{"formula": "L10 NiFe", "sg": "P4/mmm, #123", "xc": "DFT-PBEsol", "density of states within about 0.2 eV of the Fermi level [states/eV per atom]": 0.632, "mean Fermi velocity [10⁵ m/s]": 4.613, "spin polarisation near the Fermi level [%]": -32.94, "largest spin moment on one atom [μB]": 2.564, "experiment": "NiFe (alloy, Fm-3m): ordered moment 2.6 μB (for Fe, neutron diffuse scattering)"}
{"formula": "monoclinic Ni3Cu5", "sg": "P2/m, #10", "case": "+1.5% biaxial strain in the (010) plane, other dimensions held", "xc": "revPBE", "remark": "doubtful", "density of states within about 0.2 eV of the Fermi level [states/eV per atom]": 0.945}